First-principles data

TPSS predicts that platinum (Pt) [Fm3̄m] has a density of electronic states g(E) within roughly 0.2 eV on either side of the Fermi level of 1.809 states/eV per atom, a ⟨vF⟩ of 4.232 10⁵ m/s, a VRH shear modulus G of 59.89 GPa, an aggregate Young's modulus Y (VRH) of 167.4 GPa, a c11 of 332.4 GPa and a c12 of 242.5 GPa. As measured, it has a shear modulus of 64 GPa (approximate, sample dependent), a Young's modulus of 167 GPa (thin rod), a C11 of 348.7 GPa (single crystal, 300 K, inelastic X-ray scattering) and a C12 of 251 GPa (fcc).
PBEsol predicts that CeYLu₂O₆ [R32] has a density of electronic states g(E) within roughly 0.2 eV on either side of the Fermi level of 0.757 states/eV per atom, a spin polarisation in the vicinity of the Fermi level of 100 % and a maximum local spin moment of 0.945 μB.
revPBE gives La2AgGe3Si3 [Amm2] a density of electronic states g(E) within roughly 0.2 eV on either side of the Fermi level of 0.314 states/eV per atom.
r2SCAN gives Si₇C [Amm2] ((001) plane strained biaxially by -1.2%) a density of electronic states g(E) within roughly 0.2 eV on either side of the Fermi level of 0.054 states/eV per atom, a strain energy of 3.415 meV/atom and an avg. in-plane stress (+ = tension) of -2.600 GPa.
PBEsol+SOC gives TaB [Fm-3m] (on the lattice of TaC) a density of electronic states g(E) within roughly 0.2 eV on either side of the Fermi level of 0.189 states/eV per atom and a ⟨vF⟩ of 5.959 10⁵ m/s.
LDA predicts that GeSi₇ [R3] (applied [11̄00]–[0001] shear of +1.12%) has a density of electronic states g(E) within roughly 0.2 eV on either side of the Fermi level of 0.109 states/eV per atom, a strain energy of 0.474 meV/atom and a shear stress τ of 0.748 GPa.
PBEsol gives Cu2Sb-type MnAlGe [P4/nmm] (-2% uniaxial strain along [001]) a density of electronic states g(E) within roughly 0.2 eV on either side of the Fermi level of 0.579 states/eV per atom, a spin polarisation in the vicinity of the Fermi level of -60.07 %, a maximum local spin moment of 1.697 μB, a strain energy of 4.276 meV/atom and a σ (uniaxial, tension positive) of -4.659 GPa. Experiment gives unstrained MnAlGe (Cu2Sb type, P4/nmm) an ordered moment of 1.7 μB (for Mn, M(I) site).
WC predicts that CoRhAl [Pmmm] has a density of electronic states g(E) within roughly 0.2 eV on either side of the Fermi level of 0.824 states/eV per atom, a ⟨vF⟩ of 4.033 10⁵ m/s, a spin polarisation in the vicinity of the Fermi level of -50.81 % and a maximum local spin moment of 1.834 μB.
PBEsol predicts that a sheet of Zr2SSe2Te (+1% biaxial strain in its plane) (remark: doubtful) has a density of electronic states g(E) within roughly 0.2 eV on either side of the Fermi level of 0.111 states/eV per atom.
LDA gives InGa₄P₂Sb₃ [R3m] a density of electronic states g(E) within roughly 0.2 eV on either side of the Fermi level of 0.037 states/eV per atom.
r2SCAN gives NiPdSi2 [P21] (+3% biaxial strain in the (100) plane) a density of electronic states g(E) within roughly 0.2 eV on either side of the Fermi level of 0.225 states/eV per atom, a strain energy of 7.658 meV/atom and an avg. in-plane stress (+ = tension) of 1.891 GPa.
PBE predicts that Ni3Zn3GaBi [Amm2] has a density of electronic states g(E) within roughly 0.2 eV on either side of the Fermi level of 0.476 states/eV per atom.
LDA predicts that HfNb₃Si₄ [Pm] (uniaxial [100] strain of +2.4%, laterally clamped) has a density of electronic states g(E) within roughly 0.2 eV on either side of the Fermi level of 0.543 states/eV per atom.
PBEsol gives Mn₄HgPb [P6̄m2] a density of electronic states g(E) within roughly 0.2 eV on either side of the Fermi level of 0.895 states/eV per atom, a spin polarisation in the vicinity of the Fermi level of 16.19 % and a maximum local spin moment of 3.414 μB.
PBE+D3 gives Ba₃Cd₃SiGe₂ [R32] (lattice fixed to that of Ba₃Al₃SiGe₂) a density of electronic states g(E) within roughly 0.2 eV on either side of the Fermi level of 0.587 states/eV per atom.
PBEsol predicts that indium (In) [I4₁/amd] has a density of electronic states g(E) within roughly 0.2 eV on either side of the Fermi level of 0.526 states/eV per atom and a ⟨vF⟩ of 13.22 10⁵ m/s.